Simulation summary

rSCAN run on Mn3Pb (P4mm, no. 99) finished: magnetic moment = 0.00 μB per atom
HISS run on manganese monoboride (MnB) (Cmcm, no. 63), under biaxial strain of +1.6% in the (010) plane finished: magnetic moment = 1.38 μB per atom; vs experimental value: unstrained MnB (Cmcm): saturation moment per atom = 0.77 μB (10 K, vibrating-sample magnetometry)
PBEsol run on LuCu2O4 (I41/a, no. 88) finished: magnetic moment = 0.12 μB per atom
LDA run on U2CoPtPb (Pmc21) finished: magnetic moment = 0.48 μB per atom